Cs₃K₂AgSb₂ in R-3m, rhombohedral by r2SCAN+D4 => V/N 41.3 Å³/atom
TaNb2P3 in I41md by mBEEF => V/N 15.5 Å³/atom
BaSr₅SSe₃Te₂ in Cm, monoclinic, -2.4% axial strain in the [100] direction by SevenNet-0 (machine-learned potential) => V/N 33.5 Å³/atom
RbLi₂VO₄ in I-42m, tetragonal by MS2 => V/N 13.4 Å³/atom
V₄TeSe in Imma, orthorhombic by r2SCAN+D3(BJ) => V/N 17.0 Å³/atom
YAuIn in P-62m, hexagonal by PET-MAD-S 1.6 (machine-learned potential) => V/N 22.8 Å³/atom; vs experimental value: volume = 22.24 Å³/atom (diffraction)
C₆N₄ in P2₁/c, monoclinic, external pressure of 1.5 GPa by PET-OMat-S+D3(BJ) (machine-learned potential) => V/N 13.6 Å³/atom
PdAuSn₄ in P4/mmm, tetragonal by SevenNet-l3i5 (machine-learned potential) => V/N 24.9 Å³/atom
Sr₂GeAl₇ in P-4m2, tetragonal by r²SCAN => V/N 22.3 Å³/atom
InGaAlN₃ in P3m1, trigonal, +2% axial strain in the [0001] direction by PET-OMAD-S (machine-learned potential) => V/N 12.5 Å³/atom
ZnSi₃ in P-6m2, hexagonal by HISS => V/N 14.4 Å³/atom
NbTi₃C₄ in Pmmm, orthorhombic by PBEsol => V/N 10.2 Å³/atom
MoW₂AlN₄ in P3m1, trigonal by mBEEF => V/N 11.3 Å³/atom
In₄AlPAs₄ in Imm2, orthorhombic, external pressure of 4.5 GPa by CHGNet 0.3.0 (machine-learned potential) => V/N 25.5 Å³/atom
Na₂CuAs in Cmcm, orthorhombic, -2% axial strain in the [001] direction by HSE06 => V/N 21.0 Å³/atom
Zn₃Cu in Pmmm, orthorhombic by HSE06 (remark: doubtful: it relaxed to a cell whose proportions differ from the given one's by over 8%) => V/N 13.8 Å³/atom
Hf₂TaNbGe₂ in Immm, orthorhombic by vdW-DF-cx => V/N 18.1 Å³/atom
Ta₈MnMo in P-1, triclinic, external pressure of 5 GPa by HSE06 => V/N 16.7 Å³/atom
PtPb₃SeTe₃ in R3m, rhombohedral by PBEsol => V/N 28.4 Å³/atom
Sc₂S₃ in Fddd, orthorhombic by PET-MAD-S 1.6 (machine-learned potential) => V/N 21.4 Å³/atom
In4AlSb5 in R3m by BEEF-vdW => V/N 35.9 Å³/atom
HfNb₂Si₂C₅ in P3m1, trigonal by SevenNet-0 (machine-learned potential) => V/N 13.0 Å³/atom
CrB-type HfAl in Cmcm, orthorhombic by PET-OMAD-S (machine-learned potential) => V/N 18.5 Å³/atom
CaDyIr₂Al in C2, monoclinic by MACE-MPA-0 (machine-learned potential) => V/N 20.4 Å³/atom